Computed values

With DFT-r2SCAN, we obtain for Hf₂Sn intermetallic in I4/mcm a calculated density of 11.93 g cm⁻³, an average nearest-neighbor distance of 2.874 Å, an a-axis lattice constant of 6.879 Å, a cell length c of 5.599 Å and a mean distance d_avg of the 10 nearest atoms from the Sn site of 2.937 Å.

Calculations on Sn₂SeS in Cm with DFT-PBEsol yield a calculated density of 4.786 g cm⁻³, an average nearest-neighbor distance of 2.640 Å, an a-axis lattice constant of 15.87 Å, a lattice parameter b of 3.813 Å, a cell length c of 11.24 Å and a cell angle beta (conventional cell) of 134.7 degrees.

Calculations on platinum ditelluride in Fd-3m with DFT-r2SCAN yield a calculated density of 8.430 g cm⁻³, an average nearest-neighbor distance of 2.692 Å, an a-axis lattice constant of 11.24 Å and a mean distance d_avg of the 3 nearest atoms from the Te site of 2.692 Å. In the lab, PtTe2 (moncheite, P-3m1) shows a density of 10.16 g/cm³.

Calculations on GaAl5N5Sb in R3 with DFT-r2SCAN yield a calculated density of 4.271 g cm⁻³, an average nearest-neighbor distance of 1.978 Å, an a-axis lattice constant of 5.756 Å, a cell length c of 16.11 Å and a mean distance d_avg of the 4 nearest atoms from the Sb site of 2.451 Å.

Calculations on Cd₃BeS₃Te in R3m with DFT-HSE06 yield a calculated density of 4.862 g cm⁻³, an average nearest-neighbor distance of 2.336 Å, an a-axis lattice constant of 8.118 Å, a cell length c of 10.23 Å and a mean distance d_avg of the 4 nearest atoms from the Be site of 2.234 Å.

With DFT-HSE06, we obtain for dolomite CaMgC₂O₆ in R-3 a calculated density of 2.850 g cm⁻³, an average nearest-neighbor distance of 1.471 Å, an a-axis lattice constant of 4.809 Å, a cell length c of 16.09 Å and a mean distance d_avg of the 6 nearest atoms from the Ca site of 2.389 Å. Experimentally, it has a density of 2.872 g/cm³ and a = 4.81, c = 16.01 Å (dolomite).

Calculations on Ca5NbO6 in C2/m with DFT-r2SCAN yield a calculated density of 4.137 g cm⁻³, an average nearest-neighbor distance of 2.300 Å, an a-axis lattice constant of 5.766 Å, a lattice parameter b of 9.978 Å, a cell length c of 5.765 Å and a cell angle beta (conventional cell) of 109.5 degrees.

Calculations on Ba2TiCuN in P4/mmm with DFT-PBEsol yield a calculated density of 5.279 g cm⁻³, an average nearest-neighbor distance of 2.605 Å, an a-axis lattice constant of 5.688 Å, a cell length c of 3.889 Å and a mean distance d_avg of the 2 nearest atoms from the Ti site of 1.945 Å.

With DFT-r2SCAN, we obtain for CaCu₂Ga₃ intermetallic in P6/mmm a calculated density of 6.294 g cm⁻³, an average nearest-neighbor distance of 2.629 Å, an a-axis lattice constant of 5.325 Å, a cell length c of 4.043 Å and a mean distance d_avg of the 8 nearest atoms from the Ga site of 2.601 Å.

Calculations on zirconium hafnium titanium oxide (Zr₂Hf₃TiO₂) in Imm2 with DFT-r2SCAN yield a calculated density of 9.907 g cm⁻³, an average nearest-neighbor distance of 2.224 Å, an a-axis lattice constant of 4.862 Å, a lattice parameter b of 6.263 Å, a cell length c of 8.782 Å and an average distance d_avg from Ti to the 2 nearest atoms of 2.120 Å.

Calculations on lanthanum bismuth oxide (La₂BiO₃) in C2/m with DFT-PBEsol yield a calculated density of 6.637 g cm⁻³, an average nearest-neighbor distance of 2.571 Å and an average distance d_avg from Bi to the 6 nearest atoms of 3.712 Å.

With DFT-HSE06, we obtain for CsSbO2 in C2/c a calculated density of 4.814 g cm⁻³, an average nearest-neighbor distance of 2.225 Å, an a-axis lattice constant of 8.179 Å, a cell length c of 5.570 Å, a cell angle beta (conventional cell) of 122.5 degrees and a mean distance d_avg of the 6 nearest atoms from the Cs site of 3.256 Å. In the lab, it shows a = 8.102, b = 9.772, c = 5.576 Å (single crystal, 293 K, single-crystal X-ray diffraction, on the paper's own axes).

Calculations on magnesium zinc telluride (Mg₃ZnTe₄) in Pmm2 with DFT-HSE06 yield a calculated density of 4.138 g cm⁻³, an average nearest-neighbor distance of 2.733 Å, an a-axis lattice constant of 4.502 Å, a lattice parameter b of 9.037 Å, a cell length c of 6.398 Å and an average distance d_avg from Mg to the 4 nearest atoms of 2.792 Å.

Calculations on Pt₄SO₃ in I-42m with DFT-r2SCAN yield a calculated density of 12.55 g cm⁻³, an average nearest-neighbor distance of 2.109 Å, an a-axis lattice constant of 4.521 Å, a cell length c of 11.14 Å, an average distance d_avg from S to the 4 nearest atoms of 2.166 Å and an average distance d_avg from O to the 4 nearest atoms of 2.105 Å.

With DFT-r2SCAN, we obtain for HgInPS in R3m a calculated density of 6.078 g cm⁻³, an average nearest-neighbor distance of 2.490 Å, an a-axis lattice constant of 4.174 Å, a cell length c of 20.56 Å and a mean distance d_avg of the 4 nearest atoms from the S site of 2.605 Å.

Calculations on Sc₃Ag₂Zn intermetallic in P4/mmm with DFT-PBEsol yield a calculated density of 6.096 g cm⁻³, an average nearest-neighbor distance of 2.894 Å, an a-axis lattice constant of 3.350 Å, a cell length c of 10.10 Å and a mean distance d_avg of the 8 nearest atoms from the Ag site of 2.927 Å.

With r2SCAN+rVV10, we obtain for hafnium molybdenum platinum sulfide (HfMoPtS₆) in P3m1 a calculated density of 6.186 g cm⁻³, an average nearest-neighbor distance of 2.449 Å, an a-axis lattice constant of 3.484 Å, a cell length c of 16.91 Å and a mean distance d_avg of the 6 nearest atoms from the Mo site of 2.462 Å.

With DFT-r2SCAN, we obtain for strontium calcium oxide (Sr₃CaO₄) in Pm-3m a calculated density of 4.643 g cm⁻³, an average nearest-neighbor distance of 2.541 Å, an a-axis lattice constant of 5.082 Å, an average distance d_avg from Sr to the 6 nearest atoms of 2.541 Å and an average distance d_avg from Ca to the 6 nearest atoms of 2.541 Å.

Calculations on Pt2HfGe2 in I4/mmm with DFT-r2SCAN yield a calculated density of 13.72 g cm⁻³, an average nearest-neighbor distance of 2.550 Å, an a-axis lattice constant of 4.168 Å, a cell length c of 9.943 Å and a mean distance d_avg of the 4 nearest atoms from the Pt site of 2.470 Å.

Calculations on TiZr₂S₂Se₄ in C2/m with r2SCAN+D3(BJ) yield a calculated density of 4.812 g cm⁻³, an average nearest-neighbor distance of 2.561 Å, an a-axis lattice constant of 13.59 Å, a lattice parameter b of 3.673 Å, a cell length c of 8.755 Å and a cell angle beta (conventional cell) of 105.5 degrees.

Calculations on MgCd3Te4 in Amm2 with DFT-r2SCAN yield a calculated density of 5.188 g cm⁻³, an average nearest-neighbor distance of 2.820 Å, an a-axis lattice constant of 4.626 Å, a lattice parameter b of 9.241 Å, a cell length c of 13.05 Å and an average distance d_avg from Cd to the 4 nearest atoms of 2.839 Å.

Calculations on TaTiMo3 in I4mm with DFT-r2SCAN yield a calculated density of 10.68 g cm⁻³, an average nearest-neighbor distance of 2.718 Å, an a-axis lattice constant of 3.176 Å, a cell length c of 15.93 Å and a mean distance d_avg of the 8 nearest atoms from the Ti site of 2.766 Å.

With DFT-r2SCAN, we obtain for LaPdAgGa₂ intermetallic in I-4m2 a calculated density of 8.033 g cm⁻³, an average nearest-neighbor distance of 2.716 Å, an a-axis lattice constant of 4.479 Å, a cell length c of 10.15 Å and a mean distance d_avg of the 4 nearest atoms from the Ag site of 2.579 Å.

With DFT-r2SCAN, we obtain for AuSn₂In intermetallic in P4/mmm a calculated density of 9.518 g cm⁻³, an average nearest-neighbor distance of 3.198 Å, an a-axis lattice constant of 4.701 Å, a cell length c of 4.335 Å and a mean distance d_avg of the 12 nearest atoms from the Sn site of 3.240 Å.